Relaxed structures from a DFT study of Ru on Si's site in Si2CN4 (Aea2)

They can include metastable forms and reference structures, such as a clean host or a free molecule. Learned potentials proposed many of the starting structures, and made any amorphous part.

A periodic cell (C12N48RuSi23, charge -4, net moment 2 μB), relaxed in DD-RSH-CAM with forces of up to 0.12 eV/Å left:
84
Lattice="10.9346 0 0 5.4673 -6.963 -7.2743 5.4673 6.963 -7.2743" pbc="T T T"
C 16.384 0.003 -14.322
N 13.608 -1.084 -11.972
C 13.513 0.109 -11.993
N 13.414 1.293 -11.955
N 19.388 -1.165 -11.889
C 19.17 0.001 -11.902
N 18.945 1.173 -11.863
N 15.618 -2.955 -11.416
N 16.745 -4.448 -9.889
Si 13.135 -4.141 -9.684
Si 15.865 -2.955 -9.651
Si 10.441 -2.824 -9.695
Si 16.919 2.764 -9.656
Si 11.459 2.852 -9.664
Si 7.635 -4.216 -9.606
Si 8.719 4.138 -9.618
Si 14.196 4.118 -9.634
N 10.896 -1.182 -9.549
N 16.162 -1.21 -9.483
C 16.404 -0.055 -9.466
C 11.008 0.002 -9.54
N 11.126 1.19 -9.501
N 16.646 1.128 -9.407
N 11.633 -3.797 -8.917
N 8.975 -3.164 -8.937
N 14.289 -3.184 -8.917
N 7.479 3.182 -8.9
N 12.939 3.216 -8.862
N 10.218 3.725 -8.852
N 15.689 3.702 -8.899
Ru 6.136 -3.995 -7.888
N 6.346 -6.195 -7.366
Si 8.795 -2.753 -7.286
Si 11.466 -4.141 -7.237
Si 14.173 -2.8 -7.237
N 8.732 -1.031 -7.207
Si 7.655 2.841 -7.234
Si 13.051 2.831 -7.161
Si 10.403 4.117 -7.168
Si 15.845 4.126 -7.23
C 5.769 6.739 -7.178
N 13.567 -1.19 -7.142
C 13.495 -0.006 -7.097
C 8.376 0.092 -7.102
N 10.741 5.791 -7.056
N 11.099 -5.78 -7.004
N 8.043 1.232 -6.96
N 13.407 1.182 -7.028
N 16.045 5.716 -6.922
N 12.961 -3.797 -6.475
N 10.292 -3.166 -6.476
N 6.146 3.149 -6.497
N 14.356 3.705 -6.475
N 8.835 3.843 -6.506
N 7.561 -3.412 -6.418
N 15.593 -3.012 -6.431
N 11.604 3.232 -6.362
Si 7.625 -3.994 -4.884
Si 13.138 -4.148 -4.809
Si 4.874 -2.781 -4.825
Si 10.408 -2.815 -4.796
N 11.009 1.164 -4.818
Si 6.015 2.815 -4.83
Si 14.234 4.134 -4.824
Si 8.664 4.271 -4.846
C 10.888 -0.002 -4.669
N 5.71 1.178 -4.578
N 10.764 -1.194 -4.519
C 5.431 0.019 -4.518
Si 11.42 2.839 -4.463
N 5.163 -1.133 -4.405
N 7.501 3.23 -4.075
N 4.818 3.775 -4.087
N 11.622 -3.798 -4.049
N 6.144 -3.672 -4.035
N 3.405 -3.226 -3.998
N 8.911 -3.199 -4.016
N 13.062 3.239 -4.047
N 2.91 1.154 -2.418
C 2.891 -0.016 -2.256
C 8.197 -0.016 -2.206
N 7.979 1.155 -2.24
N 2.909 -1.211 -2.089
N 8.39 -1.191 -2.142

A periodic cell (C12N48RuSi23, charge +4), relaxed in DD-RSH-CAM with forces of up to 0.28 eV/Å left:
84
Lattice="10.9346 0 0 5.4673 -6.963 -7.2743 5.4673 6.963 -7.2743" pbc="T T T"
C 16.45 -0.006 -14.338
N 13.458 1.144 -12.008
N 13.854 -1.203 -11.863
N 19.407 -1.149 -11.892
C 13.664 -0.033 -11.944
C 19.165 0.02 -11.922
N 18.933 1.19 -11.918
Si 7.754 -4.175 -9.723
Si 13.144 -4.164 -9.692
Si 10.428 -2.817 -9.7
Si 15.832 -2.764 -9.717
Si 11.475 2.81 -9.688
Si 16.961 2.806 -9.699
Si 8.742 4.14 -9.671
Si 14.22 4.136 -9.685
C 10.97 -0.009 -9.464
C 16.454 -0.009 -9.473
N 16.68 1.153 -9.499
N 10.717 -1.174 -9.43
N 16.231 -1.185 -9.397
N 11.217 1.157 -9.447
N 11.655 -3.748 -8.931
N 17.14 -3.731 -8.944
N 8.923 -3.205 -8.937
N 14.389 -3.234 -8.928
N 7.502 3.228 -8.924
N 12.963 3.233 -8.932
N 10.241 3.73 -8.93
N 15.706 3.702 -8.931
N 16.145 -5.861 -7.289
Si 11.501 -4.142 -7.267
Si 8.804 -2.757 -7.291
Si 14.161 -2.754 -7.299
Si 7.68 2.814 -7.271
Si 13.121 2.848 -7.262
Si 15.869 3.998 -7.266
Si 10.391 4.141 -7.268
Ru 5.949 -4.246 -7.241
C 16.246 6.84 -7.155
N 13.838 -1.133 -7.085
C 8.26 0.018 -7.055
C 13.62 0.038 -7.083
N 8.061 1.186 -7.064
N 5.311 5.684 -7.055
N 11.26 -5.809 -7.037
N 8.461 -1.16 -7
N 13.399 1.204 -7.043
N 10.705 5.796 -7.046
N 7.53 -3.72 -6.513
N 12.988 -3.721 -6.506
N 10.24 -3.25 -6.506
N 15.675 -3.095 -6.476
N 6.178 3.14 -6.496
N 11.636 3.244 -6.494
N 14.37 3.747 -6.499
N 8.901 3.761 -6.506
Si 7.7 -4.179 -4.799
Si 13.146 -4.123 -4.84
Si 4.943 -2.794 -4.765
Si 10.411 -2.821 -4.845
Si 6.015 2.793 -4.824
Si 11.486 2.826 -4.83
Si 8.736 4.125 -4.836
Si 14.228 4.16 -4.838
N 10.715 -1.165 -4.662
C 10.958 0.003 -4.654
C 5.479 -0.004 -4.576
N 5.647 1.172 -4.559
N 11.201 1.173 -4.605
N 5.311 -1.187 -4.54
N 6.172 -3.797 -4.1
N 11.649 -3.741 -4.083
N 3.439 -3.2 -4.063
N 8.911 -3.214 -4.079
N 7.518 3.176 -4.079
N 12.989 3.227 -4.079
N 4.792 3.761 -4.086
N 10.246 3.755 -4.08
N 3.01 -1.159 -2.171
N 8.471 -1.181 -2.156
C 2.742 -0.005 -2.174
C 8.205 -0.017 -2.192
N 7.95 1.146 -2.179
N 2.456 1.161 -2.115

A periodic cell (C12N48RuSi23, charge +4), relaxed in DD-RSH-CAM with forces of up to 0.15 eV/Å left:
84
Lattice="10.9346 0 0 5.4673 -6.963 -7.2743 5.4673 6.963 -7.2743" pbc="T T T"
C 16.424 0 -14.324
C 13.659 -0.019 -11.958
N 13.441 1.157 -12.009
N 13.861 -1.186 -11.888
N 19.393 -1.163 -11.883
C 19.169 0.009 -11.92
N 18.958 1.182 -11.922
Si 7.752 -4.186 -9.745
Si 13.176 -4.18 -9.697
Si 10.419 -2.897 -9.722
Si 15.842 -2.748 -9.741
Si 16.954 2.807 -9.711
Si 11.5 2.901 -9.69
Si 8.717 4.15 -9.68
Si 14.233 4.153 -9.684
C 16.442 0.001 -9.478
N 16.658 1.163 -9.497
N 10.72 -1.174 -9.399
N 16.229 -1.176 -9.407
C 10.958 -0.002 -9.441
N 11.187 1.17 -9.411
N 17.15 -3.711 -8.981
N 11.675 -3.722 -8.927
N 8.929 -3.211 -8.946
N 14.407 -3.228 -8.929
N 7.504 3.21 -8.93
N 12.98 3.213 -8.935
N 10.231 3.732 -8.926
N 15.714 3.71 -8.934
Ru 5.92 -4.23 -7.286
Si 11.519 -4.062 -7.264
Si 8.79 -2.764 -7.296
Si 14.164 -2.759 -7.3
Si 7.672 2.798 -7.278
Si 13.142 2.829 -7.261
Si 15.877 4.003 -7.27
Si 10.378 4.057 -7.259
N 16.18 -5.884 -7.249
N 13.813 -1.155 -7.088
C 8.236 0.003 -7.071
C 13.626 0.022 -7.085
N 8.069 1.174 -7.078
N 13.413 1.188 -7.061
C 16.276 6.825 -7.129
N 11.201 -5.792 -7.018
N 8.421 -1.179 -7.038
N 5.34 5.666 -7.026
N 10.704 5.794 -7.021
N 13.003 -3.752 -6.507
N 7.517 -3.728 -6.507
N 10.237 -3.241 -6.507
N 15.686 -3.089 -6.467
N 6.179 3.123 -6.503
N 11.648 3.238 -6.499
N 14.375 3.749 -6.506
N 8.888 3.766 -6.514
Si 7.699 -4.165 -4.786
Si 13.153 -4.141 -4.828
Si 4.94 -2.768 -4.757
Si 10.417 -2.806 -4.83
Si 6.029 2.788 -4.832
Si 11.481 2.811 -4.831
Si 8.732 4.133 -4.841
Si 14.224 4.161 -4.848
N 10.727 -1.165 -4.668
C 10.938 0.008 -4.657
C 5.493 0.005 -4.569
N 11.149 1.182 -4.609
N 5.333 -1.178 -4.535
N 5.654 1.178 -4.548
N 6.167 -3.783 -4.089
N 11.646 -3.757 -4.097
N 3.437 -3.19 -4.066
N 8.911 -3.206 -4.078
N 7.526 3.182 -4.077
N 13 3.201 -4.097
N 4.801 3.762 -4.097
N 10.25 3.78 -4.104
C 2.741 -0.003 -2.157
C 8.208 -0.015 -2.18
N 2.997 -1.159 -2.145
N 8.45 -1.181 -2.144
N 2.488 1.169 -2.087
N 7.953 1.15 -2.146

A periodic cell (C12N48RuSi23, charge -2, net moment 2 μB), relaxed in DD-RSH-CAM with forces of up to 0.26 eV/Å left:
84
Lattice="10.9346 0 0 5.4673 -6.963 -7.2743 5.4673 6.963 -7.2743" pbc="T T T"
C 16.368 0.033 -14.372
C 10.856 -0.249 -13.785
N 10.854 0.826 -13.3
N 19.353 -1.175 -11.968
C 19.125 -0.004 -11.95
N 13.81 -1.147 -11.929
N 18.86 1.155 -11.887
C 13.663 0.039 -11.849
N 13.528 1.212 -11.713
Si 7.68 -4.116 -9.719
Si 13.163 -4.125 -9.706
Si 10.429 -2.797 -9.719
Si 15.884 -2.811 -9.706
Si 16.953 2.817 -9.711
Si 11.475 2.861 -9.731
Si 8.729 4.146 -9.689
Si 14.228 4.155 -9.694
N 10.757 -1.143 -9.532
N 16.119 -1.138 -9.51
C 10.944 0.036 -9.544
C 16.386 0.017 -9.518
N 11.127 1.213 -9.506
N 16.653 1.181 -9.486
N 17.132 -3.717 -9.097
N 11.661 -3.736 -8.953
N 8.948 -3.209 -8.962
N 14.378 -3.196 -8.952
N 7.509 3.196 -8.928
N 12.967 3.242 -8.945
N 15.711 3.715 -8.941
N 10.24 3.777 -8.935
Ru 5.869 -4.584 -7.293
Si 11.489 -4.113 -7.281
Si 8.76 -2.876 -7.272
Si 14.191 -2.775 -7.275
Si 7.689 2.777 -7.273
Si 13.123 2.838 -7.284
Si 15.908 4.062 -7.269
Si 10.39 4.17 -7.275
N 13.579 -1.175 -7.207
C 13.502 0.008 -7.163
N 11.092 -5.755 -7.092
N 8.415 -1.204 -7.092
C 8.26 -0.029 -7.102
N 8.118 1.16 -7.073
N 13.399 1.197 -7.084
N 10.708 5.819 -7.068
N 5.427 5.621 -7.045
N 7.697 -3.878 -6.498
N 12.99 -3.792 -6.528
N 10.319 -3.12 -6.532
N 15.616 -2.962 -6.481
N 6.169 3.054 -6.518
N 11.634 3.255 -6.517
N 14.387 3.716 -6.53
N 8.884 3.779 -6.528
Si 7.702 -4.122 -4.863
Si 13.156 -4.147 -4.858
Si 4.919 -2.786 -4.861
Si 10.431 -2.782 -4.854
Si 14.234 4.142 -4.881
Si 8.73 4.191 -4.864
Si 6.024 2.791 -4.833
Si 11.478 2.869 -4.843
N 10.774 -1.135 -4.609
C 10.943 0.044 -4.648
N 11.107 1.225 -4.646
C 5.449 0.013 -4.495
N 5.689 1.185 -4.482
N 5.205 -1.146 -4.439
N 6.199 -3.686 -4.098
N 11.655 -3.734 -4.095
N 3.439 -3.242 -4.055
N 8.937 -3.159 -4.079
N 7.528 3.212 -4.102
N 13.019 3.196 -4.14
N 4.805 3.781 -4.117
N 10.238 3.827 -4.128
N 2.907 -1.181 -2.208
N 8.454 -1.157 -2.172
C 2.732 0.004 -2.241
C 8.239 0.014 -2.212
N 2.559 1.181 -2.241
N 8.022 1.187 -2.212

A periodic cell (C12N48RuSi23, charge -2, net moment 4 μB), relaxed in DD-RSH-CAM:
84
Lattice="10.9346 0 0 5.4673 -6.963 -7.2743 5.4673 6.963 -7.2743" pbc="T T T"
C 16.377 0.039 -14.375
C 10.803 -0.297 -13.804
N 10.736 0.753 -13.26
N 19.351 -1.174 -11.975
C 19.121 -0.003 -11.954
N 13.805 -1.126 -11.936
C 13.66 0.061 -11.862
N 18.854 1.155 -11.888
N 13.526 1.236 -11.739
Si 7.682 -4.133 -9.745
Si 13.165 -4.117 -9.704
Si 10.418 -2.798 -9.718
Si 15.895 -2.841 -9.71
Si 16.954 2.797 -9.715
Si 11.472 2.86 -9.721
Si 8.726 4.139 -9.683
Si 14.232 4.157 -9.683
N 16.178 -1.173 -9.491
N 10.746 -1.144 -9.539
C 10.941 0.033 -9.541
C 16.424 -0.014 -9.512
N 11.133 1.209 -9.495
N 16.672 1.154 -9.493
N 17.106 -3.823 -9.149
N 11.656 -3.733 -8.956
N 8.932 -3.207 -8.962
N 14.373 -3.179 -8.954
N 7.504 3.192 -8.929
N 12.965 3.246 -8.941
N 15.708 3.683 -8.941
N 10.236 3.776 -8.93
Ru 5.798 -4.658 -7.261
Si 11.491 -4.105 -7.281
Si 8.758 -2.857 -7.268
Si 14.194 -2.764 -7.273
Si 7.696 2.785 -7.272
Si 13.117 2.839 -7.281
Si 15.908 4.034 -7.277
Si 10.389 4.177 -7.274
N 13.571 -1.169 -7.221
C 13.502 0.013 -7.162
N 11.1 -5.749 -7.095
N 8.45 -1.179 -7.118
C 8.292 -0.006 -7.113
N 8.155 1.183 -7.069
N 13.409 1.201 -7.071
N 5.438 5.596 -7.093
N 10.72 5.825 -7.07
N 7.667 -3.788 -6.468
N 12.994 -3.783 -6.526
N 10.318 -3.12 -6.531
N 15.616 -2.934 -6.46
N 6.174 3.047 -6.517
N 11.628 3.255 -6.518
N 14.385 3.722 -6.538
N 8.879 3.8 -6.53
Si 7.702 -4.083 -4.852
Si 13.156 -4.146 -4.857
Si 10.431 -2.778 -4.851
Si 14.235 4.145 -4.889
Si 8.724 4.209 -4.865
Si 4.916 -2.767 -4.843
Si 6.026 2.797 -4.832
Si 11.475 2.876 -4.842
C 10.949 0.047 -4.651
N 11.108 1.228 -4.653
N 10.785 -1.134 -4.61
C 5.455 0.02 -4.474
N 5.703 1.189 -4.48
N 5.206 -1.136 -4.4
N 13.025 3.195 -4.158
N 6.189 -3.683 -4.087
N 11.653 -3.738 -4.096
N 8.941 -3.143 -4.067
N 7.525 3.228 -4.099
N 4.801 3.781 -4.117
N 10.231 3.836 -4.136
N 3.435 -3.24 -4.049
C 2.756 -0.004 -2.254
N 2.61 1.175 -2.278
N 2.906 -1.188 -2.193
C 8.247 0.019 -2.202
N 8.027 1.191 -2.215
N 8.465 -1.153 -2.15

A periodic cell (C12N48RuSi23, net moment 2 μB), relaxed in DD-RSH-CAM:
84
Lattice="10.9346 0 0 5.4673 -6.963 -7.2743 5.4673 6.963 -7.2743" pbc="T T T"
C 16.425 0.009 -14.342
N 13.441 1.198 -11.99
N 19.322 -1.198 -11.921
N 13.885 -1.142 -11.858
C 13.669 0.028 -11.938
C 19.154 -0.017 -11.917
N 18.985 1.163 -11.872
Si 13.156 -4.162 -9.699
Si 7.718 -4.142 -9.676
Si 10.446 -2.81 -9.701
Si 15.87 -2.801 -9.68
Si 11.483 2.825 -9.689
Si 16.976 2.805 -9.685
Si 14.232 4.136 -9.663
Si 8.755 4.16 -9.674
N 10.793 -1.171 -9.5
C 10.965 0.008 -9.513
C 16.433 -0.002 -9.464
N 11.136 1.187 -9.488
N 16.715 1.155 -9.456
N 16.15 -1.158 -9.43
N 17.139 -3.729 -8.985
N 11.663 -3.758 -8.931
N 8.949 -3.19 -8.938
N 14.385 -3.236 -8.928
N 7.523 3.238 -8.915
N 12.981 3.204 -8.923
N 15.719 3.692 -8.917
N 10.26 3.772 -8.922
N 15.757 -5.967 -7.412
Si 11.481 -4.141 -7.262
Si 8.795 -2.762 -7.278
Si 14.185 -2.831 -7.27
Si 7.715 2.843 -7.255
Si 13.132 2.791 -7.259
Si 10.435 4.159 -7.253
Ru 5.953 -4.423 -7.231
Si 15.882 4.04 -7.249
C 16 6.802 -7.212
N 13.77 -1.208 -7.075
N 8.501 -1.116 -7.111
C 13.616 -0.029 -7.091
C 8.312 0.056 -7.095
N 13.452 1.151 -7.068
N 10.825 5.788 -7.05
N 11.085 -5.769 -7.044
N 8.138 1.232 -7.04
N 5.319 5.657 -6.977
N 12.983 -3.794 -6.499
N 7.578 -3.648 -6.486
N 10.285 -3.166 -6.501
N 15.665 -3.15 -6.466
N 6.197 3.135 -6.503
N 11.643 3.193 -6.488
N 14.379 3.691 -6.493
N 8.918 3.82 -6.504
Si 13.169 -4.16 -4.832
Si 7.713 -4.094 -4.841
Si 4.947 -2.797 -4.812
Si 10.445 -2.812 -4.826
Si 6.032 2.81 -4.831
Si 11.481 2.82 -4.814
Si 14.225 4.124 -4.84
Si 8.755 4.181 -4.833
N 5.293 -1.168 -4.561
N 10.791 -1.176 -4.584
C 5.487 0.007 -4.593
C 10.956 0.005 -4.606
N 5.676 1.181 -4.576
N 11.12 1.185 -4.582
N 11.664 -3.775 -4.076
N 6.191 -3.749 -4.086
N 3.448 -3.198 -4.058
N 8.943 -3.193 -4.056
N 7.529 3.222 -4.084
N 13.01 3.166 -4.076
N 4.8 3.76 -4.088
N 10.259 3.794 -4.081
N 7.954 1.14 -2.279
N 2.984 -1.142 -2.208
C 8.218 -0.018 -2.221
N 8.476 -1.182 -2.131
C 2.735 0.017 -2.135
N 2.473 1.182 -2.007

A periodic cell (C12N48RuSi23, charge +2, net moment 2 μB), relaxed in DD-RSH-CAM with forces of up to 0.34 eV/Å left:
84
Lattice="10.9346 0 0 5.4673 -6.963 -7.2743 5.4673 6.963 -7.2743" pbc="T T T"
C 10.815 -0.138 -14.37
C 16.407 -0.009 -14.33
C 13.662 -0.007 -11.966
N 13.446 1.17 -12.016
N 13.865 -1.174 -11.898
N 19.315 -1.168 -11.91
C 19.148 0.013 -11.916
N 18.987 1.195 -11.885
Si 7.758 -4.169 -9.733
Si 13.148 -4.173 -9.692
Si 10.45 -2.8 -9.7
Si 15.821 -2.727 -9.734
Si 11.464 2.816 -9.665
Si 16.963 2.826 -9.699
Si 14.212 4.145 -9.668
Si 8.736 4.156 -9.668
C 10.944 0.006 -9.467
C 16.41 0.027 -9.48
N 11.145 1.179 -9.461
N 16.684 1.176 -9.494
N 10.742 -1.169 -9.428
N 16.131 -1.135 -9.413
N 17.154 -3.643 -8.986
N 11.66 -3.756 -8.929
N 8.941 -3.222 -8.945
N 14.4 -3.243 -8.917
N 7.51 3.22 -8.916
N 12.968 3.212 -8.927
N 15.71 3.714 -8.926
N 10.239 3.77 -8.925
Ru 5.912 -4.221 -7.31
Si 11.477 -4.171 -7.269
Si 8.805 -2.782 -7.306
Si 14.117 -2.777 -7.291
Si 7.695 2.795 -7.262
Si 13.132 2.828 -7.261
Si 15.882 4.007 -7.26
Si 10.411 4.149 -7.255
N 16.183 -5.885 -7.155
N 13.825 -1.164 -7.059
C 8.204 -0.022 -7.071
C 13.657 0.02 -7.074
N 8.063 1.154 -7.069
N 11.123 -5.793 -7.048
N 8.336 -1.214 -7.033
N 13.492 1.192 -7.047
N 5.355 5.659 -7.01
N 10.749 5.78 -7.02
N 12.981 -3.771 -6.503
N 7.507 -3.743 -6.501
N 10.243 -3.221 -6.506
N 15.674 -3.12 -6.46
N 6.184 3.12 -6.494
N 11.637 3.2 -6.502
N 14.38 3.743 -6.5
N 8.902 3.759 -6.508
Si 8.739 4.142 -4.851
Si 7.683 -4.153 -4.769
Si 13.147 -4.141 -4.83
Si 10.416 -2.806 -4.84
Si 6.018 2.818 -4.814
Si 11.476 2.809 -4.841
Si 14.216 4.166 -4.842
Si 4.944 -2.76 -4.741
N 5.338 -1.16 -4.584
N 10.728 -1.164 -4.649
C 5.491 0.025 -4.58
C 10.927 0.01 -4.63
N 11.124 1.186 -4.566
N 5.644 1.199 -4.535
N 6.165 -3.763 -4.074
N 11.646 -3.743 -4.082
N 3.433 -3.177 -4.065
N 8.912 -3.202 -4.069
N 7.522 3.207 -4.074
N 12.999 3.184 -4.095
N 4.793 3.792 -4.091
N 10.25 3.781 -4.092
N 2.949 -1.147 -2.193
C 2.696 0.007 -2.157
C 8.235 -0.01 -2.202
N 8.003 1.157 -2.21
N 8.478 -1.176 -2.147
N 2.419 1.176 -2.06

A periodic cell (C12N48RuSi23, charge -4), relaxed in DD-RSH-CAM with forces of up to 0.11 eV/Å left:
84
Lattice="10.9346 0 0 5.4673 -6.963 -7.2743 5.4673 6.963 -7.2743" pbc="T T T"
C 16.37 0.034 -14.322
N 13.489 -1.128 -12.022
N 19.437 -1.137 -11.877
C 19.188 0.022 -11.916
C 13.458 0.059 -11.898
N 18.934 1.188 -11.907
N 13.412 1.234 -11.714
N 15.588 -2.866 -11.501
N 16.686 -4.316 -9.936
Si 15.786 -2.923 -9.769
Si 13.137 -4.131 -9.679
Si 10.425 -2.821 -9.682
Si 16.92 2.734 -9.681
Si 7.566 -4.23 -9.578
Si 11.456 2.859 -9.632
Si 8.707 4.123 -9.632
Si 14.22 4.135 -9.609
N 10.829 -1.165 -9.512
C 16.476 -0.126 -9.454
C 10.983 0.015 -9.483
N 16.619 1.068 -9.485
N 16.343 -1.308 -9.377
N 11.14 1.198 -9.417
N 11.644 -3.771 -8.915
N 8.973 -3.211 -8.928
N 14.285 -3.124 -8.942
N 7.485 3.117 -8.925
N 10.21 3.745 -8.854
N 15.704 3.661 -8.892
N 12.941 3.257 -8.847
Ru 6.232 -4.094 -7.781
N 6.229 -6.076 -7.602
Si 8.75 -2.872 -7.266
Si 7.656 2.779 -7.253
C 5.813 6.797 -7.344
Si 11.487 -4.108 -7.234
Si 14.209 -2.739 -7.249
N 13.606 -1.124 -7.186
Si 10.382 4.144 -7.175
Si 15.903 4.133 -7.237
N 8.487 -1.163 -7.139
C 8.281 -0.002 -7.089
C 13.526 0.058 -7.095
Si 13.07 2.889 -7.148
N 10.662 5.833 -7.057
N 11.149 -5.759 -7.003
N 8.088 1.18 -7.001
N 13.435 1.243 -6.984
N 5.352 5.696 -6.992
N 12.99 -3.739 -6.487
N 10.301 -3.144 -6.478
N 15.646 -2.916 -6.457
N 6.146 3.088 -6.495
N 8.812 3.814 -6.539
N 14.384 3.782 -6.483
N 11.608 3.286 -6.371
N 7.631 -3.653 -6.343
Si 8.61 4.255 -4.897
Si 7.648 -4.07 -4.778
Si 13.146 -4.125 -4.826
Si 4.907 -2.782 -4.827
Si 10.403 -2.789 -4.798
N 11.007 1.198 -4.841
Si 6.004 2.794 -4.819
Si 14.242 4.15 -4.814
C 10.879 0.033 -4.688
N 10.746 -1.161 -4.532
C 5.441 0.003 -4.47
N 5.674 1.171 -4.538
Si 11.411 2.889 -4.492
N 5.22 -1.156 -4.344
N 11.625 -3.785 -4.062
N 7.504 3.193 -4.08
N 13.056 3.261 -4.055
N 4.827 3.786 -4.081
N 6.142 -3.704 -4.009
N 3.424 -3.229 -4.016
N 8.922 -3.188 -3.987
N 2.807 1.112 -2.522
C 2.812 -0.05 -2.317
C 8.245 0.007 -2.161
N 7.994 1.173 -2.191
N 2.839 -1.242 -2.104
N 8.475 -1.162 -2.097

A periodic cell (C12N48RuSi23, charge -3, net moment 3 μB), relaxed in DD-RSH-CAM:
84
Lattice="10.9346 0 0 5.4673 -6.963 -7.2743 5.4673 6.963 -7.2743" pbc="T T T"
C 16.398 0.032 -14.398
C 10.812 0.002 -14.028
N 10.347 0.826 -13.247
N 19.382 -1.169 -11.913
N 13.871 -1.138 -11.942
C 13.676 0.042 -11.877
C 19.099 -0.01 -11.923
N 18.726 1.122 -11.852
N 13.499 1.211 -11.751
Si 7.703 -4.164 -9.759
Si 13.19 -4.106 -9.715
Si 15.945 -2.874 -9.7
Si 10.428 -2.81 -9.723
Si 16.945 2.812 -9.71
Si 11.507 2.85 -9.729
Si 8.747 4.107 -9.703
Si 14.255 4.162 -9.697
N 10.753 -1.151 -9.543
N 16.292 -1.198 -9.5
C 10.965 0.023 -9.544
C 16.437 -0.019 -9.519
N 11.175 1.196 -9.489
N 16.577 1.172 -9.499
N 17.121 -3.904 -9.164
N 11.68 -3.727 -8.963
N 8.944 -3.225 -8.971
N 14.399 -3.168 -8.967
N 7.526 3.155 -8.946
N 12.999 3.241 -8.947
N 10.259 3.754 -8.94
N 15.74 3.757 -8.942
Ru 5.782 -4.991 -7.352
Si 11.51 -4.104 -7.29
Si 8.748 -2.89 -7.275
Si 14.247 -2.785 -7.27
Si 7.7 2.787 -7.278
Si 13.177 2.855 -7.283
Si 10.42 4.161 -7.287
Si 15.967 4.218 -7.272
N 13.634 -1.162 -7.22
C 13.57 0.021 -7.159
N 11.111 -5.754 -7.121
N 8.441 -1.196 -7.131
C 8.27 -0.024 -7.112
N 8.118 1.165 -7.056
N 13.483 1.213 -7.066
N 5.525 5.734 -7.057
N 10.748 5.815 -7.095
N 14.42 3.783 -6.556
N 7.669 -3.843 -6.498
N 13.01 -3.787 -6.532
N 10.328 -3.124 -6.545
N 15.671 -2.975 -6.495
N 6.194 3.118 -6.536
N 11.667 3.251 -6.532
N 8.916 3.775 -6.538
Si 13.159 -4.173 -4.863
Si 7.7 -4.104 -4.885
Si 4.937 -2.808 -4.884
Si 10.436 -2.788 -4.863
Si 6.046 2.803 -4.864
Si 11.512 2.872 -4.854
Si 8.759 4.193 -4.873
Si 14.268 4.162 -4.901
C 10.961 0.043 -4.676
N 11.148 1.219 -4.687
N 10.768 -1.134 -4.634
N 5.75 1.169 -4.575
C 5.471 0.004 -4.536
N 5.196 -1.147 -4.437
N 13.057 3.198 -4.173
N 6.213 -3.686 -4.088
N 11.663 -3.725 -4.096
N 3.46 -3.284 -4.065
N 8.95 -3.167 -4.081
N 7.546 3.226 -4.111
N 4.821 3.76 -4.116
N 10.265 3.822 -4.14
N 2.699 1.149 -2.359
C 2.798 -0.034 -2.296
N 2.916 -1.222 -2.21
N 8.441 -1.15 -2.193
C 8.249 0.026 -2.228
N 8.04 1.2 -2.235

A periodic cell (C12N48RuSi23, charge +4), relaxed in HSE06 with forces of up to 0.14 eV/Å left:
84
Lattice="10.9346 0 0 5.4673 -6.963 -7.2743 5.4673 6.963 -7.2743" pbc="T T T"
C 16.438 -0.005 -14.31
N 13.47 1.155 -11.987
N 19.357 -1.168 -11.861
C 13.659 -0.03 -11.929
C 19.17 0.017 -11.899
N 18.994 1.202 -11.896
N 13.832 -1.209 -11.843
Si 7.758 -4.183 -9.745
Si 13.162 -4.164 -9.716
Si 10.43 -2.827 -9.729
Si 15.848 -2.758 -9.738
Si 11.476 2.828 -9.712
Si 16.957 2.798 -9.722
Si 8.723 4.149 -9.692
Si 14.226 4.137 -9.707
N 16.638 1.164 -9.456
N 10.742 -1.182 -9.38
N 16.266 -1.199 -9.353
C 10.979 -0.006 -9.425
C 16.453 -0.012 -9.437
N 11.203 1.173 -9.394
N 11.661 -3.749 -8.953
N 17.144 -3.739 -8.994
N 8.925 -3.188 -8.97
N 14.392 -3.219 -8.953
N 12.967 3.216 -8.955
N 10.243 3.746 -8.952
N 15.713 3.721 -8.955
N 7.51 3.196 -8.95
N 16.092 -5.874 -7.283
Ru 5.93 -4.253 -7.268
Si 11.505 -4.117 -7.28
Si 8.791 -2.761 -7.314
Si 14.165 -2.754 -7.315
Si 7.679 2.802 -7.29
Si 13.133 2.845 -7.271
Si 15.878 4.003 -7.281
Si 10.388 4.116 -7.279
N 13.779 -1.155 -7.069
C 13.616 0.032 -7.068
C 16.24 6.834 -7.142
N 11.211 -5.792 -7.005
N 8.416 -1.177 -6.997
C 8.263 0.014 -7.04
N 8.116 1.197 -7.041
N 13.443 1.213 -7.032
N 5.354 5.668 -7.026
N 10.721 5.783 -7.007
N 13.004 -3.759 -6.531
N 7.539 -3.736 -6.532
N 10.245 -3.232 -6.531
N 15.691 -3.057 -6.494
N 6.171 3.103 -6.522
N 11.635 3.234 -6.514
N 8.888 3.788 -6.534
N 14.366 3.775 -6.527
Si 10.419 -2.815 -4.852
Si 8.74 4.133 -4.851
Si 14.227 4.167 -4.854
Si 7.697 -4.172 -4.818
Si 13.152 -4.135 -4.845
Si 4.941 -2.777 -4.774
Si 6.019 2.791 -4.84
Si 11.484 2.815 -4.836
N 10.751 -1.178 -4.649
C 10.941 0.005 -4.641
N 11.129 1.191 -4.586
N 5.368 -1.192 -4.509
C 5.492 0.002 -4.548
N 5.619 1.188 -4.522
N 6.153 -3.82 -4.123
N 11.636 -3.778 -4.11
N 3.422 -3.159 -4.087
N 8.903 -3.191 -4.102
N 7.539 3.151 -4.107
N 13.016 3.175 -4.113
N 4.813 3.798 -4.116
N 10.263 3.797 -4.112
C 8.194 -0.018 -2.163
N 2.968 -1.171 -2.122
N 8.436 -1.194 -2.123
C 2.734 -0.003 -2.125
N 7.966 1.157 -2.132
N 2.488 1.177 -2.043
